First-principles data

tetragonal RhCuAl$_{2}$ (P4/mmm); PET-OMAD-S (machine-learned potential); arithmetic mean of the Voigt and Reuss shear moduli 64.07 GPa; Young's modulus E in the Hill approximation 168.7 GPa; elastic constant C$_{11}$ 211.7 GPa; elastic constant C$_{12}$ 117.9 GPa; elastic constant C$_{13}$ 136.1 GPa; elastic constant C$_{33}$ 178.0 GPa
WCoGe (P-62m), -3% biaxial strain in the (10-10) plane; DFT-PBEsol (remark: doubtful); E(ε) − E(0) 25.08 meV/atom
tetragonal BaNi$_{2}$PAs (I4mm), biaxial ε$_{∥}$ = -0.5%, (001) plane; DFT-PBEsol; cell parameter a 3.941 Å; unit-cell edge length c 11.97 Å; volumetric mass density 6.441 g/cm³; average nearest-neighbor distance ⟨d$_{NN}$⟩ 2.468 Å; d$_{min}$(Ni–first shell) 2.222 Å; maximum first-shell Ni–neighbour separation r$_{max}$ 2.332 Å
trigonal Ge$_{3}$C (P3m1); DFT (LDA); DOS within ~0.2 eV of E$_{F}$ 0.218 states/eV per atom; average band velocity magnitude at E$_{F}$ 4.665 10⁵ m/s
gamma-titanium monohydride (P4$_{2}$/mmc), biaxial ε$_{∥}$ = +3%, (001) plane; PET-OMAD-S (machine-learned potential); lowest ω$_{opt}$(Γ) (< 0 if imaginary) 220.6 1/cm
Co6PtNi (P-6m2), +1% uniaxial strain along [11-20]; PET-OMat-S (machine-learned potential); E(ε) − E(0) 0.844 meV/atom; stress along the uniaxial loading direction (positive for tension) 2.285 GPa
Li2LuCl5 (I4/m), -2.25% uniaxial strain along [110]; MACE-MPA-0+D3(BJ) (machine-learned potential); average volume per atom 23.1 Å³/atom
Cs2ZrF4Br2 (P4/mmm); vdW-DF-C09; DOS at the Fermi level 0.416 states/eV per atom
trigonal Cu$_{2}$ThN$_{2}$ (P-3), under 6 GPa pressure; DFT-r2SCAN; CBM effective mass 5.11 m0
monoclinic TaWTi$_{6}$C$_{8}$ (P2/m), -0.75% uniaxial deformation along [010]; GFN1-xTB (tight binding); average volume per atom 9.4 Å³/atom
orthorhombic AuInSSe (I2$_{1}$2$_{1}$2$_{1}$); DFT-PBE; average volume per atom 26.6 Å³/atom
tetragonal Cs$_{2}$LiAlI$_{6}$ (P4/mmm); DFT-PBE; ΔH$_{f}$ -1.17 eV/atom
Ba3ZrTi2O9 (Pmm2), +2% uniaxial strain along [001]; DFT-HSE06; calculated E$_{g}$^dir 4.127 eV
orthorhombic FeRhPtAl (Pmmm), uniaxial [010] strain of +3%, laterally clamped; DFT-PBEsol; DOS within ~0.2 eV of E$_{F}$ 0.823 states/eV per atom; average band velocity magnitude at E$_{F}$ 2.765 10⁵ m/s; spin polarisation near the Fermi level -75.21 %; maximum atom-resolved spin moment 3.030 μB; stress along the uniaxial loading direction (positive for tension) 8.444 GPa
cubic lead titanate, initial space group: Pm-3m; DFT-PBEsol; calculated E$_{g}$^dir 1.561 eV
tetragonal TaSbO$_{5}$ (I4mm); DFT-PBE; average volume per atom 18.9 Å³/atom
tetragonal MnCu$_{3}$N (P4/mmm); SevenNet-l3i5 (machine-learned potential) (remark: not the ground state); elastic constant C$_{44}$ 33.73 GPa
BaTiO3 (C2221); SevenNet-l3i5+D3(BJ) (machine-learned potential); average volume per atom 13.4 Å³/atom [lab value: BaTiO3 (R3m): volume = 12.83 Å³/atom (diffraction)]
trigonal AgAuBr$_{2}$ (P3m1), under 0.5 GPa pressure; PBE+D3(BJ); cell parameter a 4.185 Å; unit-cell edge length c 13.63 Å; volumetric mass density 7.465 g/cm³; average nearest-neighbor distance ⟨d$_{NN}$⟩ 2.749 Å; d$_{min}$(Au–first shell) 2.793 Å; maximum first-shell Au–neighbour separation r$_{max}$ 2.828 Å
orthorhombic HfNb$_{3}$Si$_{4}$ (Pmmm), under 4 GPa pressure; PET-MAD-S 1.6 (machine-learned potential); average volume per atom 15.7 Å³/atom
AuScSSe (P3m1); DFT-r2SCAN (remark: doubtful: so small a gap may close between the k-points); calculated energy band gap 0.08 eV
InTaO4 (Cmmm), on the lattice of InVO4; mBJ; hole effective mass (harmonic mean over directions) 1.998 m0
orthorhombic NbVP$_{2}$ (Imm2); rVV10; average volume per atom 15.1 Å³/atom
Pt2GaBi (Pmmn); SCAN (remark: doubtful: it includes the strain energy of another functional's geometry); ΔH$_{f}$ -0.48 eV/atom